[PBE] Al3AsSb2 (P3m1): calculated largest spacing between adjacent energy levels near the Fermi level = 0.273 eV, calculated E_LUMO − E_HOMO = 0.273 eV
[PBE] N5NbZr4 (C2/m), O replacing N (next to 6 Zr), 20% O: D(E) averaged from about 0.4 eV below to about 0.4 eV above EF = 0.352 states/eV per atom
[rVV10] AgCdSb3 (I4mm), free-standing 2D crystal, 3 layers (remark: doubtful): WF = 4.80 eV
[PET-MAD-S 1.6 (machine-learned potential)] ordered Hf0.5Zr0.5N (P-6m2): E_form = -1.95 eV per atom
[PET-OMat-S (machine-learned potential)] perovskite cesium cadmium fluoride, neutral vacancy on the Cd sublattice, 40-atom cell, from the pure elements: defect formation energy = 6.69 eV
[PBEsol] Ga2NbO12Pb4V (I4/mmm) (remark: doubtful: the gap is so narrow that the bands may be inverted): orientationally averaged effective hole mass (harmonic average) = 0.418 m_0
[SevenNet-0 (machine-learned potential)] ordered InGa0.5Al0.5O3 (Cm): average volume per atom = 11.7 Å³ per atom
[HSE06@PBE] GeSb2Se4, sheet (remark: doubtful: the step to a band edge, which was taken from another method's bands, may not hold here): E_vac − E_VBM = 5.04 eV
[PBE] In3AlN4 (Pm): average nearest-neighbor distance around Al (CN = 4) = 1.958 Å
[PBE+D4] CsCaH3 (cesium calcium hydride) (R-3m), neutral vacancy on the H sublattice, under -1% of biaxial strain in the (111) plane (on the ordered crystal's own axes), 45-atom cell, from the pure elements (remark: doubtful: it includes the strain energy of another functional's geometry): defect formation energy = 1.68 eV
[SCAN] ZrSiSe (P4/nmm), (100) surface, 3.6 Å film (remark: doubtful: it includes the strain energy of another functional's geometry): γ_surf = 1.03 J/m^2
[PBE] BNbO4 (I41/amd): unit-cell edge length a = 6.278 Å, cell length c = 5.497 Å, mass density = 5.142 g/cm^3, avg. NN distance rNN = 1.575 Å, minimum distance between any two atoms = 1.477 Å [observed: a = 6.214, c = 5.476 Å (diffraction), density 5.27 g/cm³ (zircon type, X-ray density)]